Calculated properties

Al3AsP2 (space group P3m1) was studied in PET-OMAD-S (machine-learned potential), where its shear modulus (VRH average) equals 40.02 GPa, its VRH-averaged elastic modulus E equals 102.5 GPa, its C11 equals 140.2 GPa, its C12 equals 52.25 GPa, its C13 equals 42.17 GPa and its C33 equals 147.6 GPa.
BrClH4O2Pb (space group Cm) was studied in HSE06, where its V/N equals 20.3 Å^3/atom.
Within r2SCAN+rVV10, Cd2IrSr (space group Cm) is found to have a V/N of 25.1 Å^3/atom.
Within r²SCAN, Cd2O4Zr (space group Imma) is found to have an ε_s of 17.5.
Al2GaP3 (space group I-4m2) (under biaxial strain of +2% in the (001) plane) was studied in MS-B86bl, where its total energy per atom referenced to zero strain equals 7.258 meV/atom and its mean in-plane stress (negative in compression) equals 2.607 GPa.
Within optB88-vdW, CuSr (space group R-3m) (ε_[0001] = -3%, uniaxial) is found to have a mean density of states in a window of roughly ±0.2 eV centred on E_F of 0.556 states/eV per atom, a mean Fermi velocity ⟨v_F⟩ of 4.848 10⁵ m/s, a total energy per atom referenced to zero strain of 3.902 meV/atom and an applied uniaxial stress (σ > 0 for tension) of -0.861 GPa.
ordered InP0.5Sb0.5 (space group Cm) was studied in HSE06, where its calculated minimum direct band gap equals 0.476 eV and its directionally averaged hole effective mass (harmonic mean) equals 0.089 m₀.
Ga3PSb2 (space group P3m1) (+4.5% [0001]/[11-20] shear strain) was studied in PBEsol, where its mean density of states in a window of roughly ±0.2 eV centred on E_F equals 0.051 states/eV per atom, its total energy per atom referenced to zero strain equals 5.060 meV/atom and its shear stress σ_s equals 1.403 GPa.
Within r²SCAN, Cd3S7Zn4 (space group R3m) (remark: without LO-TO splitting) is found to have a highest optical phonon frequency at Γ of 342 cm^-1.
AlAu2Ta (space group P63/mmc) (using the ZrAu2Al cell parameters) was studied in vdW-DF2, where its mean density of states in a window of roughly ±0.2 eV centred on E_F equals 0.751 states/eV per atom.
Within DD-r2SCANH, Sc2InAlN4 (space group P2/m) is found to have a calculated band gap E_g of 2.74 eV.
Within HSE06, PdNi2Al (space group P4/mmm) (-1.5% uniaxial strain along [001]) is found to have a lowest Γ-point phonon frequency excluding acoustic modes (imaginary reported as negative) of 156.9 cm^-1.
Within SevenNet-0 (machine-learned potential), CdMg2Ni3Zn2 (space group Immm) (remark: without LO-TO splitting) is found to have a highest optical phonon frequency at Γ of 291 cm^-1.
InMgNi (space group I4mm) (using the MgPtIn cell parameters) was studied in rMS-RPBEl, where its mean density of states in a window of roughly ±0.2 eV centred on E_F equals 0.448 states/eV per atom and its mean Fermi velocity ⟨v_F⟩ equals 6.345 10⁵ m/s.
MgHgZn2Te4 (space group P3m1) (-2% biaxial strain in the (0001) plane) was studied in HSE06, where its a equals 4.375 Å, its unit cell dimension c equals 14.91 Å, its mass per unit volume equals 5.819 g/cm^3, its average nearest-neighbor distance ⟨d_NN⟩ equals 2.689 Å, its minimum first-shell distance around Te equals 2.658 Å and its longest Te bond length in the first coordination shell equals 2.802 Å.
C2N2VZr3 (space group R-3m) was studied in PET-OMat-S (machine-learned potential) (remark: not the ground state), where its C44 equals 159.8 GPa, its ν_VRH equals 0.230, its v_L (polycrystal) equals 7.968 km s⁻¹, its aggregate shear-wave velocity V_S equals 4.717 km s⁻¹ and its Θ_D (elastic) equals 683.2 K.
PtTe2 (space group Pnnm) was studied in HSE06, where its mean density of states in a window of roughly ±0.2 eV centred on E_F equals 0.591 states/eV per atom.
Within PBEsol, MgO6Sr5 (space group C2/m) (under biaxial strain of +3% in the (100) plane) (remark: without LO-TO splitting) is found to have a highest optical phonon frequency at Γ of 433 cm^-1.
MnTe (space group Cmc21) was studied in HSE06, where its V/N equals 32.5 Å^3/atom. In the lab, MnTe (P63/mmc) shows a volume of 25.70 Å³/atom (300 K, diffraction).
Br2ClTl (space group P1) was studied in SOGGA11 (remark: doubtful: it includes the strain energy of another functional's geometry), where its heat of formation equals -0.46 eV atom⁻¹.
ordered Hf1.5Zr0.5Sn (space group P-4m2) was studied in PBEsol, where its lowest Γ-point phonon frequency excluding acoustic modes (imaginary reported as negative) equals 60.90 cm^-1.
Sn2Ge3S2Se3 (space group R3m) (at 2 GPa) was studied in PET-MAD-S 1.6 (machine-learned potential) (remark: without LO-TO splitting), where its highest optical phonon frequency at Γ equals 266 cm^-1.
ordered In0.2Al0.8P (space group Cm) was studied in MS-B86bl, where its V/N equals 21.8 Å^3/atom.
TaNi6In (space group P-6m2) was studied in r²SCAN, where its basal-plane resistivity due to electron-phonon scattering at room temperature equals 50.97 μΩ cm, its c-axis electron-phonon resistivity at room temperature equals 25.82 μΩ cm, its electron-phonon coupling constant λ equals 0.209 and its average distance an electron travels between collisions at room temperature equals 10.97 nm.
Within PET-OMAD-S (machine-learned potential), InMgS4SnTl (space group I222) is found to have a heat of formation of -0.61 eV atom⁻¹.
Within SevenNet-0 (machine-learned potential), NiAu2Zn3 (space group P4/mmm) is found to have a C44 of 4.24 GPa, a ν_VRH of 0.475, a v_L (polycrystal) of 3.272 km s⁻¹, an aggregate shear-wave velocity V_S of 0.717 km s⁻¹ and a Θ_D (elastic) of 99.19 K.
Zr2N2O (space group I4/mmm) (+0.8% biaxial strain in the (001) plane) was studied in LAK, where its V/N equals 18.3 Å^3/atom.
Within r²SCAN, Ag2MgSe4Sn (space group P-42m) (ε_[001] = -3%, uniaxial) is found to have an a of 6.008 Å, a unit cell dimension c of 6.038 Å, a mass per unit volume of 5.140 g/cm^3, an average nearest-neighbor distance ⟨d_NN⟩ of 2.585 Å, a minimum first-shell distance around Ag of 2.634 Å and a longest Ag bond length in the first coordination shell of 2.634 Å.
Within LDA, TiNb (space group Cmmm) is found to have a mean density of states in a window of roughly ±0.2 eV centred on E_F of 1.892 states/eV per atom and a mean Fermi velocity ⟨v_F⟩ of 3.939 10⁵ m/s.
CsF2 (space group I4/mmm) (+5.4% shear strain between [110] and [001]) was studied in HSE06, where its calculated band gap E_g equals 0.00 eV.
Within r²SCAN, BIr (space group P63/mmc) is found to have a mean density of states in a window of roughly ±0.2 eV centred on E_F of 0.140 states/eV per atom, a direction-averaged Drude plasma frequency of 4.872 eV, an in-plane Drude plasma frequency of 4.675 eV, a c-axis unscreened plasma energy of 5.244 eV, a ρ_0λ averaged over transport directions of 19.10 10⁻¹⁶ Ω m² and a ρ_0λ within the basal plane of 25.28 10⁻¹⁶ Ω m².
Within r²SCAN, O6Sc3Y (space group R-3) is found to have a mass per unit volume of 4.167 g/cm^3, an average nearest-neighbor distance ⟨d_NN⟩ of 2.070 Å, an a of 9.045 Å, a unit cell dimension c of 10.79 Å and a mean distance d_avg of the 6 nearest atoms from the Y site of 2.213 Å.